[PBE] anti-rutile Ti2N: formation energy per atom = -1.32 eV atom⁻¹ [lab value: formation enthalpy = -397.4 kJ/mol (handbook value quoted as experimental)]
[PBEsol] Ni2Be2Si [P3m1, #156]: total magnetic moment per atom = 0.00 μB/atom
[r2SCAN] Ni2BeSi [Imma]: total magnetic moment per atom = 0.00 μB/atom
[r2SCAN] LuCoGa [P-62m, #189]: volume = 16.6 Å3/atom
[r2SCAN] ThMn2B2 [I4/mmm, #139]: volume = 13.7 Å3/atom
[r²SCAN+rVV10] Sr2Ni3O8 [R-3m, #166]: total magnetic moment per atom = 0.00 μB/atom
[r2SCAN] Li2ZrBr4Cl2 [C2/c]: formation energy per atom = -1.82 eV atom⁻¹
[HSE06] Li2Be(CO3)2 [P1, #1]: calculated direct gap E_g^dir = 6.77 eV
[r2SCAN] Mg2RhPb [Fm-3m, #225]: formation energy per atom = -0.13 eV atom⁻¹
[r2SCAN] KAgS [Cmcm, #63]: mass per unit volume = 3.71 g/cm³, energy relative to the most stable decomposition products = 11 meV/atom, E_coh = 3.02 eV atom⁻¹
[PBE] Zr2N2S [P-3m1]: volume = 14.7 Å3/atom [lab value: volume = 14.43 Å³/atom (diffraction)]
[r²SCAN+rVV10] RuReCl7 [C2]: total magnetic moment per atom = 0.00 μB/atom
[r²SCAN+U] VO [C2/m, #12]: volume = 10.1 Å3/atom [lab value: VO (Fm-3m): volume = 8.74 Å³/atom (diffraction)]
[r2SCAN] ordered Ba0.5Ca0.5F2 [Pnma, #62]: total magnetic moment per atom = 0.00 μB/atom
[r²SCAN+rVV10] BOF [Pc, #7], ISPIN = 1: formation energy per atom = -2.72 eV atom⁻¹ [lab value: B3O3F3 (phase not stated): formation enthalpy = -2454 kJ/mol (298.15 K, solution calorimetry)]
[r2SCAN] CuFe2InSe4 [I-42m, #121]: total magnetic moment per atom = 0.00 μB/atom
[r2SCAN] Sr2MnSbO6 [C2/m, #12]: formation energy per atom = -2.48 eV atom⁻¹
[HSEsol] Ba4Al5Te11I [I-4, #82]: formation energy per atom = -1.17 eV atom⁻¹
[PBE] LuCuS2 [P21/c, #14]: volume = 18.1 Å3/atom [lab value: LuCuS2 (Pnma): volume = 20.06 Å³/atom (diffraction)]
[HSE06+D3] BiF3 [R-3, #148]: formation energy per atom = -2.36 eV atom⁻¹ [lab value: BiF3 (phase not stated): formation enthalpy = -2.3 eV/atom (298 K)]
[r2SCAN] Li2PdSi [F-43m, #216]: B_0 = 90 GPa
[PBE] SrCuF4 [R-3, #148]: maximum local magnetic moment = 0.71 μ_B, magnetization = 0.11 T, energy of the lowest non-ferromagnetic order relative to the ferromagnetic state = 4.9 meV per magnetic atom
[HSE06] ZrI2 [R3m, #160]: calculated direct gap E_g^dir = 1.65 eV [lab value: ZrI2 (α (β-MoTe2 type), P21/m): band gap = 0.1 eV (approximate, electrical)]
[PBEsol+DMFT at 600 K, paramagnetic] MnF [R-3m, #166], double counting: following, kelvin: 600: DMFT spectral gap in the paramagnetic state = 0.0 eV, largest long-lived local moment of the paramagnet along a single axis from dynamical mean-field theory = 4.7 μ_B, highest DMFT-calculated instantaneous local moment along the quantization axis = 4.71 μ_B